| crystal | space group | case | experiment | functional | remark | result |
|---|---|---|---|---|---|---|
| Ba₂AlO₄ | #139 | - | - | BEEF-vdW | - | density of electronic states g(E) within roughly 0.2 eV on either side of the Fermi level 1.109 states/eV per atom; Hill shear modulus 40.46 GPa; VRH Young's modulus 104.7 GPa; C11 133.0 GPa; C12 64.16 GPa; C13 58.75 GPa |
| Cs3AuGe4 | Pmmn | - | - | LAK | doubtful | hole effective mass mh* harmonically averaged over directions 0.545 m0 |
| C₄H₅N₃O₂ | #1 | under 1.5 GPa | C4H5N3O2 (P1) at ambient pressure: volume 9.69 Å³/atom (105 K, diffraction) | r2SCAN+D3(BJ) | - | volume 9 Å³/atom |
| Mg₂AsN₃ | #36 | strained +1.12% in shear between [100] and [001] | - | DFT-HSE06 | - | calculated Eg 4.1 eV |
| TiMnAs | P-62m | spins parallel | - | DFT-r2SCAN | - | density of electronic states g(E) within roughly 0.2 eV on either side of the Fermi level 0.784 states/eV per atom; spin polarisation near the Fermi level -47.56 %; maximum local spin moment 3.292 μ_B |
| YCu₄Ga | #65 | - | - | DFT-PBEsol | - | θD from elastic constants 357.8 K |
| NbSn₂S₂Se₄ | #156 | ε_biax = +1.2% in the (0001) plane | - | SCAN+rVV10 | - | volume 24 Å³/atom |
| Cr₈Al | #12 | - | - | TM | - | formation energy per atom 0.0 eV atom⁻¹ |
| CaCdCu4O6 | Pmm2 | - | - | DFT-r2SCAN | - | reflectance (589 nm) 18.11 %; refractive index at 589 nm 1.918; imaginary part of the refractive index at 589 nm 0.924; refractive index at 193 nm 1.797; imaginary part of the refractive index at 193 nm 0.932 |
| Cu₄Ag₂Al₉ | #5 | - | - | DFT-PBEsol | - | density of electronic states g(E) within roughly 0.4 eV on either side of the Fermi level 0.318 states/eV per atom |
| Rh₅Ge | #12 | under 6 GPa | - | DFT-r2SCAN | - | longest Ge bond length in the first coordination shell 2.689 Å; volume change -2.188 % |
| Ba2Pt3CuSn4 | P-4m2 | at 0.5 GPa | - | DFT-r2SCAN | - | a 4.741 Å; c-axis lattice parameter 10.66 Å; density 9.695 g cm⁻³; mean nearest-neighbor separation 2.870 Å; shortest Ba–neighbor distance in the first coordination shell 3.526 Å; longest Ba bond length in the first coordination shell 4.051 Å |
| KLaO2 | P63/mmc | at 10 GPa | - | DFT-PBEsol | - | bulk modulus B 114 GPa |
| BaCu4Sb2 | R-3m | - | - | DFT-r2SCAN | - | density 7.319 g cm⁻³; mean nearest-neighbor separation 2.731 Å; a 4.377 Å; c-axis lattice parameter 26.05 Å; first-shell ⟨d⟩ at the Cu site 2.697 Å |
| C₁₆H₆N₄O₄ | #4 | under 6 GPa | - | PBE0 | - | calculated minimum direct band gap 2.644 eV |
| AlGaP₂Te₄Se₄ | #1 | uniaxially strained by -0.5% along [100] | - | HISS | - | calculated minimum direct band gap 1.737 eV |
| VPtGa | #63 | uniaxially strained by -4.5% along [010], zero transverse strain | - | DFT-r2SCAN | - | density of electronic states g(E) within roughly 0.4 eV on either side of the Fermi level 0.619 states/eV per atom; maximum local spin moment 1.687 μ_B |
| LuNiSi | #109 | - | - | DFT-r2SCAN | without LO-TO splitting | highest Γ-point phonon frequency 404 cm⁻¹ |
| In₂B₂N₃As | #44 | - | - | SCAN0 | - | calculated Eg 1.5 eV |
| CsVAs₂S₇ | #5 | - | - | DFT-PBEsol | - | formation energy per atom -0.4 eV atom⁻¹ |
| Hf₂TiRu | #123 | ε_biax = +0.75% in the (001) plane | - | DFT-r2SCAN | - | relative change in the (001) interplanar spacing -0.772 % |
| C₅H₅FBrN | #11 | - | - | PET-MAD-S 1.6+D3(BJ) (machine-learned potential) | without LO-TO splitting | highest Γ-point phonon frequency 3246 cm⁻¹ |
| Si₃As₄ | #215 | uniaxially strained by -4.5% along [111] | - | DFT-r2SCAN | - | strain energy per atom 19.53 meV atom⁻¹; uniaxial stress (tension positive) -6.437 GPa |
| MgMnCu₄Zn₂ | #123 | - | - | optPBE-vdW | - | net magnetization 0.0 Bohr magnetons per atom |
| RePt₂ | #141 | - | - | OFR2 | doubtful: it includes the strain energy of another functional's geometry | formation energy per atom 0.0 eV atom⁻¹ |
| UCr₂ | #74 | - | - | DFT-PBEsol | - | lowest zone-center optical phonon frequency (negative if imaginary) 83.90 cm⁻¹ |
| Ta₅WRu₆ | #71 | - | - | DFT-PBEsol | - | lowest zone-center optical phonon frequency (negative if imaginary) 59.46 cm⁻¹ |
| BaSrSc₄O₈ | #162 | - | - | DFT-PBEsol | - | effective mass of electrons 0.45 m0 |
| K2HfHF5 | Amm2 | at 8 GPa | - | B3PW91 | - | calculated Eg 7.2 eV |
| MoPtPdCu | F-43m | - | - | PET-OMat-S (machine-learned potential) | - | formation energy per atom 0.0 eV atom⁻¹ |
| tin disulfide (SnS₂) | #14 | ε_biax = -2% in the (100) plane | - | HSE06+D3 | - | longest Sn bond length in the first coordination shell 2.413 Å; relative change in the (100) interplanar spacing 1.044 % |
| V4Nb2MoWS16 | Amm2 | - | - | DFT-HSE06 | doubtful: it includes the strain energy of another functional's geometry | formation energy per atom -1.0 eV atom⁻¹ |